First-principles data

tetragonal N3Rb (space group P4/mmm) by HSE06 → cell volume per atom 20.2 A^3/atom
trigonal BaMgO8S2 (space group P-3m1) by LDA → cell volume per atom 13.5 A^3/atom
NbAl2 (space group Cmmm) by r2SCAN → cell volume per atom 16.1 A^3/atom
A7 Sb, (11-20) biaxial strain, ε = +0.5% by SevenNet-l3i5 (machine-learned potential) → cell volume per atom 32.3 A^3/atom [lab value: unstrained Sb (R-3m): volume 29.99 Å³/atom (78 K, diffraction)]
rock-salt ScSe (space group Fm-3m) by MACE-MPA-0 (machine-learned potential) → cell volume per atom 20.3 A^3/atom [lab value: volume 20.09 Å³/atom (diffraction)]
trigonal Cd3Mg3Se5Te (space group P3m1), -2.4% [0001] uniaxial strain by HSE06 → cell volume per atom 28.4 A^3/atom
tetragonal Al5Rh (space group I4/mcm) by SG4 → cell volume per atom 16.3 A^3/atom
monoclinic Ag2SSe3SiZn (space group Cm) by PET-OMAD-S (machine-learned potential) → cell volume per atom 22.6 A^3/atom